Computed values

hybrid DFT (HSE06) gives the (010) surface of MgAg2SiSSe3 (Cm) (12.2 Å film) a calculated lowest direct band-gap energy E_dir of 2.333 eV.

DFT (r2SCAN) predicts that CsNaZnS2 (C2/c) has a calculated lowest direct band-gap energy E_dir of 3.114 eV.

Measurements on bulk NbS3 (type II, P21/m) find a band gap of 0.38 eV (Peierls gap 2Δ of the charge-density-wave state). HSE06+D3 predicts that an atomically thin sheet of triclinic niobium trisulphide (1L nanosheet) has a calculated lowest direct band-gap energy E_dir of 1.633 eV.

hybrid DFT (HSE06) gives the (10-11) surface of SrMg2H6 (P-31m) (10.0 Å film) a calculated lowest direct band-gap energy E_dir of 4.141 eV.

Measurements on ScNbO4 (monoclinic wolframite-type, P2/c) find a band gap of 4.8 eV (powder, UV-vis diffuse reflectance). hybrid DFT (HSE06) predicts that scandium orthoniobate (C2/c) has a calculated lowest direct band-gap energy E_dir of 5.136 eV.

hybrid DFT (HSE06) predicts that Mg2Zn3S3Te2 (R3m) has a calculated lowest direct band-gap energy E_dir of 1.559 eV.

DFT-LDA gives the HgIn4P4S (11-20) surface (R3m) (thickness t = 8.3 Å) a calculated lowest direct band-gap energy E_dir of 1.197 eV.

DFT (r2SCAN) gives the magnesium ditelluride (010) surface (Pnnm) (thickness t = 7.0 Å) a calculated lowest direct band-gap energy E_dir of 1.059 eV.

DFT (PBEsol) gives the BeCN2 (110) surface (I-42d) (thickness t = 10.9 Å) a calculated lowest direct band-gap energy E_dir of 4.187 eV.

hybrid DFT (HSE06) gives the (010) surface of CaBiO2Cl (P21/m) (6.1 Å film) a calculated lowest direct band-gap energy E_dir of 4.368 eV.

Measurements on CuC4NH3I (P-1) find an optical gap of 2.28 eV (powder, diffuse reflectance). HSE06+D3 predicts that CuC4NH3I (P-1) has a calculated lowest direct band-gap energy E_dir of 2.037 eV.

WC gives a slab model of the (010) surface of HgGa2Se2 (approximately 9 Å in thickness, {11-20}-oriented with respect to the parent hexagonal axes) a calculated lowest direct band-gap energy E_dir of 0.813 eV.

HISS gives the RuSeTe (001) surface (P213) (thickness t = 9.2 Å) a calculated lowest direct band-gap energy E_dir of 1.793 eV.

DFT (r2SCAN) gives scotlandite (lead sulphite) a calculated lowest direct band-gap energy E_dir of 3.783 eV.

hybrid DFT (HSE06) predicts that the BaHAt (100) surface (P4/nmm) (thickness t = 11.8 Å) has a calculated lowest direct band-gap energy E_dir of 3.626 eV.

hybrid DFT (HSE06) gives the Cd3Hg2S2Te3 (11-20) surface (R3m) (thickness t = 4.4 Å) a calculated lowest direct band-gap energy E_dir of 2.430 eV.

hybrid DFT (HSE06) predicts that the calcium wolframate (101) surface (I41/a) (thickness t = 4.7 Å) has a calculated lowest direct band-gap energy E_dir of 6.607 eV.

DFT (PBEsol) predicts that the niobium(III) nitride (110) surface (I41md) (thickness t = 5.1 Å) (remark: doubtful: the gap is so narrow that the bands may be crossed or inverted) has a calculated lowest direct band-gap energy E_dir of 0.315 eV.

DFT-LDA predicts that RbCO2 (Pbam) has a calculated lowest direct band-gap energy E_dir of 2.859 eV.

WC gives the (100) surface of Ruddlesden-Popper Ba2ZrO4 (I4/mmm) (4.2 Å film) (remark: doubtful) a calculated lowest direct band-gap energy E_dir of 3.888 eV.

hybrid DFT (HSE06) predicts that the Rb2HOBr (010) surface (P21/m) (thickness t = 8.8 Å) has a calculated lowest direct band-gap energy E_dir of 4.601 eV.

HISS+SOC predicts that the Ba2PN3 (001) surface (P-1) (thickness t = 18.8 Å) has a calculated lowest direct band-gap energy E_dir of 3.300 eV.

hybrid DFT (HSE06) predicts that the ordered PbS0.25Se0.75 (010) surface (C2/m) (thickness t = 8.6 Å) has a calculated lowest direct band-gap energy E_dir of 1.853 eV.

DFT (PBEsol) predicts that Ba2MgAl2As4 (C2/m) has a calculated lowest direct band-gap energy E_dir of 0.440 eV.